First-principles data

compound  symmetry  system  method  remark  result  measured
Hf5Ga2C3  R-3m  -  r²SCAN  -  shear elastic modulus 122 GPa; elastic modulus 292 GPa  -
Fe4CoAl5  P4/mmm  ISPIN = 1  r²SCAN  -  cell volume per atom 11.4 Å³/atom  -
Ga4GeSb2Te  I-4  -  HSE  -  calculated direct gap Eg^dir 0.83 eV; volumetric mass density 5.39 g/cc; energy above the convex hull of competing phases 6 meV per atom  -
MgRuSn4  I4/mcm  -  GGA-PBEsol  -  cell volume per atom 21.3 Å³/atom  volume 21.21 Å³/atom (diffraction)
ScAsTe  P4/nmm  temperature: 300  HSE  without scattering by electrons; metallic, and in good metals electrons carry most of the heat; the lattice part leaves out scattering by electrons, so may be too high  largest eigenvalue of the κl tensor at room temperature (HSE06 + BTE) 4.63 W m⁻¹ K⁻¹; isotopically pure mean κL at room temperature (HSE06, BTE) 3.64 W m⁻¹ K⁻¹; phonon thermal conductivity along a at room temperature from the BTE with HSE06 force constants 4.63 W m⁻¹ K⁻¹; κ_lat along the b axis at room temperature from the phonon Boltzmann equation in HSE06 4.63 W m⁻¹ K⁻¹; lattice part of the thermal conductivity parallel to c at room temperature (Boltzmann transport theory, HSE06 hybrid DFT) 1.53 W m⁻¹ K⁻¹  -
Sc2AsS  R-3m  wavelength: 633, thickness: 10  r2SCAN, for the best-conducting or the mean polarisation  above a zero of ε1 at 1.47 eV that is too damped to count  Epl of the lowest plasmon mode (best-conducting or average polarization) 18.64 eV  -
BaAu2Cd3  C2/m  (2 0 -1)-oriented surface  r²SCAN  -  E_vac − EF 3.53 eV  -
RhSi2  Fm-3m  -  PBEsol with the coupling to phonons  -  electronic specific heat coefficient γ 3.95 mJ/(mol K²)  -
NiTeO4  P21/c  -  Boltzmann equation in r2SCAN+U  without scattering by spins  maximum-to-minimum directional phonon thermal conductivity ratio at room temperature from r²SCAN+U 1.63; lattice thermal conductivity κl along the lowest-conductivity direction, calculated with r²SCAN+U at room temperature 15.82 W m⁻¹ K⁻¹; average lattice thermal conductivity at room temperature from the Boltzmann transport equation with r2SCAN+U 19.51 W m⁻¹ K⁻¹  -
Sc4GeTe4  C2/m  -  r2SCAN0  -  cell volume per atom 26.9 Å³/atom  -
ZnBe2Te3  Imm2  -  r²SCAN  -  bulk modulus B0 56 GPa  -
chalcopyrite AgAlS2  I-42d  -  perturbation theory (r2SCAN)  -  ε∞ (AMSET input) 5.3  -
AsS2  P21  -  HSE06, with r2SCAN's spin-orbit correction  -  calculated bandgap of the photodiode absorber 2.05 eV  -
Sr2CoTeO6  R-3  -  r2SCAN+U  -  volumetric mass density 6.02 g/cc; energy above the convex hull of competing phases -42 meV per atom  -
Ca2PtZn  Amm2  -  r²SCAN  -  shear elastic modulus 23 GPa; elastic modulus 59 GPa  -
Zr3SiO8  I-42m  -  r²SCAN  -  volumetric mass density 5.53 g/cc; energy above the convex hull of competing phases 47 meV per atom; E_coh per atom 7.24 eV atom⁻¹  -